r2SCAN+U+rVV10 predicts that Fe11O12 (space group P-1, #2) has a V/N of 10.2 A^3/atom.
r²SCAN predicts that Co3Mn2Si (space group Cmmm, #65) has a V/N of 11.2 A^3/atom.
r²SCAN predicts that sodalite-type Al6Ca4O13 has a bulk modulus B0 of 101 GPa.
r²SCAN gives B3 BeS an E_form of -1.22 eV/atom. As measured, it has a formation enthalpy of -233 kJ/mol (298 K, thermochemical tables).
r2SCAN+U predicts that CoK4Mo3O12 (space group P-1, #2) has an E_form of -2.08 eV/atom.
r²SCAN predicts that the Ge2MgRh(010) surface (space group Cmcm, #63) has a surface formation energy of 0.98 J/m2.
r²SCAN predicts that C3Ho2Ta2 (space group C2/m, #12) has a shear modulus of 121 GPa and an E-modulus of 293 GPa.
GGA-PBEsol gives CFe3Sn (space group Pm-3m, #221) (remark: the magnetic order is undecided) a maximum local magnetic moment of 0.48 μ_B, a magnetisation μ0M of 0.00 T, a magnitude of the spin polarisation P at the Fermi energy of 0.00 % and an energy by which FM order is favored over the best competing order of -1 meV per magnetic atom.
r2SCAN+rVV10 predicts that normal spinel In2MgS4 has an E_form of -1.06 eV/atom.
r²SCAN gives Au3InPd (space group Cmcm, #63) a net magnetic moment μ of 0.00 μ_B/atom.
r²SCAN gives AgSn2Te3 (space group P-3m1, #164) a ρ of 6.91 g/cm^3, an energy above the convex hull of competing phases of 11 meV atom⁻¹, a cohesive energy of 2.91 eV/atom and a total density of states (TDOS) at EF of 0.41 per eV per atom.
r2SCAN+DMFT at 600 K with a fixed double counting predicts that NTiZnZr (space group Cmcm, #63) has a percentage of magnetic-ion-derived states at the poorer edge of the DMFT gap Eg, reported as 0 if Eg is zero or set by a wide band of 0.00 %.
a learned potential, quasi-harmonic to first order, on a structure that the potential relaxed and DFT didn't predicts that CeN2Sr (space group R-3m, #166) has a thermal expansion coefficient along the c axis at 300 K from a machine-learned potential of 10.9 10⁻⁶/K.
r2SCAN+rVV10 predicts that NdSb (space group P4/mmm, #123) has a V/N of 28.6 A^3/atom. In the lab, NdSb (Fm-3m) shows a volume of 31.82 Å³/atom (diffraction).
r²SCAN gives the BeFe2(110) surface (space group I4/mcm, #140) a surface formation energy of 2.73 J/m2.
r²SCAN gives the GaHf4N2(10-11) surface (space group P6_3/mmc, #194) a surface formation energy of 2.01 J/m2.
r2SCAN+rVV10 predicts that AlInMgS4 (space group I-4, #82) has a net magnetic moment μ of 0.00 μ_B/atom.
the RPA on the spins' coupling (on r2SCAN+U's orbitals) gives O5V3 (space group P2/c, #13) (remark: too small to rank the orders) a FM stabilisation energy in the random-phase approximation (RPA) of 1 meV per magnetic atom.
r²SCAN predicts that Fe3Zn (space group Cmmm, #65) (remark: the magnetic order is undecided) has a maximum local magnetic moment of 2.82 μ_B, a magnetisation μ0M of 0.00 T, a magnitude of the spin polarisation P at the Fermi energy of 0.00 % and an energy by which FM order is favored over the best competing order of -2 meV per magnetic atom.
r²SCAN gives Mn2Al (space group I4/mmm) a maximum local magnetic moment of 3.12 μ_B, a magnetisation μ0M of 0.00 T, a magnitude of the spin polarisation P at the Fermi energy of 0.00 % and an energy by which FM order is favored over the best competing order of -41.1 meV per magnetic atom.
HSE gives thortveitite-type As2Ca2O7 (space group C2/m, #12) a calculated E_gap of 5.71 eV.
HSE gives Zn3Ga2Te6 (space group C2) a B (HSE06) of 36 GPa, a shear modulus calculated with the HSE06 hybrid functional of 21.7 GPa and an elastic modulus E at the HSE06 level of 54 GPa.
r²SCAN gives YRh2Si2 (space group I4/mmm) a V/N of 16.2 A^3/atom.
a photovoltaic cell's simulation (drift-diffusion from r2SCAN and HSE06, with an input set by hand) gives Ho2S3 (space group Pnma, #62) (light: sun, lifetime: 1, gap: HSE06, bands: semilocal, shift: 0.33) (remark: with an input set by hand) a η_cell under solar irradiation of 6.84 %, a Voc under sunlight of 0.77 V, an Isc per watt of incident sunlight of 118 mA/W and a solar cell fill factor in sunlight of 75 %.